{"compound": "TiW2AlC2 (titanium tungsten aluminum carbide)", "space_group": "P63/mmc, No. 194", "method": "TASK", "electronic density of states near the Fermi level (within about 0.4 eV) [states/eV per atom]": 0.400}
{"compound": "Ti-Mo compound Ti4Mo", "space_group": "I4/m, No. 87", "system": "ε_[100] = +1%, uniaxial", "method": "r²SCAN", "computed energy band gap [eV]": 0.0}
{"compound": "TaRu5Si4 (tantalum ruthenium silicide)", "space_group": "P4/mmm, No. 123", "method": "HSE06", "computed energy band gap [eV]": 0.0}
{"compound": "Mn5AlSi4 (manganese aluminum silicide)", "space_group": "P4/mmm, No. 123", "method": "r²SCAN", "volumetric mass density [g/cm3]": 5.908, "average nearest-neighbor distance [angstrom]": 2.431, "lattice parameter a [angstrom]": 2.740, "unit-cell parameter c [angstrom]": 15.50, "avg. 1NN shell distance (Mn site) [angstrom]": 2.596}
{"compound": "Rb2Cs4SbP", "space_group": "P-6m2, No. 187", "method": "PET-MAD-S 1.6 (machine-learned potential)", "G_Hill [GPa]": 5.20, "VRH Young's modulus [GPa]": 13.55, "c11 [GPa]": 18.10, "c12 [GPa]": 10.37, "c13 [GPa]": 4.82, "c33 [GPa]": 26.67}
{"compound": "C14H10N2", "space_group": "P21/c, No. 14", "system": "under 2 GPa", "method": "rVV10", "computed energy band gap [eV]": 2.4}
{"compound": "V-Re compound V3Re4", "space_group": "R-3, No. 148", "method": "PBEsol", "electronic density of states near the Fermi level (within about 0.4 eV) [states/eV per atom]": 0.695}
{"compound": "NiB2SiO6", "space_group": "R-3, No. 148", "method": "r²SCAN", "remark": "doubtful", "average electron effective mass [m_e]": 3.68}
{"compound": "Fe3CuO (iron copper oxide)", "space_group": "Pm-3m, No. 221", "method": "PBEsol", "incompressibility [GPa]": 201}
{"compound": "Al2In4P3Sb2As", "space_group": "R3, No. 146", "system": "under biaxial strain of -2.25% in the (10-10) plane, other dimensions fixed", "method": "evGW@r²SCAN", "computed smallest direct gap [eV]": 0.618}
{"compound": "PbSnCdSe3 (lead tin cadmium selenide)", "space_group": "P21/m, No. 11", "method": "PBE0", "computed energy band gap [eV]": 1.9}
{"compound": "Ca2TaZrO6", "space_group": "R3", "method": "MACE-MPA-0 (machine-learned potential)", "V/N [Å³/atom]": 13}
{"compound": "La-Os-Al-Ga compound La4Os4AlGa", "space_group": "C2, No. 5", "method": "HSEsol", "V/N [Å³/atom]": 22}
{"compound": "rutile-type PdF2", "space_group": "P42/mnm", "system": "started as Pnnm", "method": "PET-MAD-S 1.6 (machine-learned potential)", "V/N [Å³/atom]": 13, "lab value": "volume = 13.64 Å³/atom (diffraction)"}
{"compound": "magnesium boronitride", "space_group": "P4/mmm, No. 123", "system": "+1.5% (100) biaxial strain", "method": "WC", "V/N [Å³/atom]": 11, "lab value": "unstrained Mg3BN3 (P63/mmc): volume = 12.46 Å³/atom (diffraction)"}
{"compound": "β-Y2Si2O7", "space_group": "C2/m", "method": "r²SCAN", "lattice parameter a [angstrom]": 6.883, "cell length b [angstrom]": 8.994, "unit-cell parameter c [angstrom]": 4.736, "volumetric mass density [g/cm3]": 4.004, "average nearest-neighbor distance [angstrom]": 1.741, "β angle of the conventional unit cell [degrees]": 101.8, "lab value": "a = 6.873, b = 8.97, c = 4.718 Å (298 K, on the paper's own axes), density = 4.02 g/cm³ (β, theoretical (X-ray) density)"}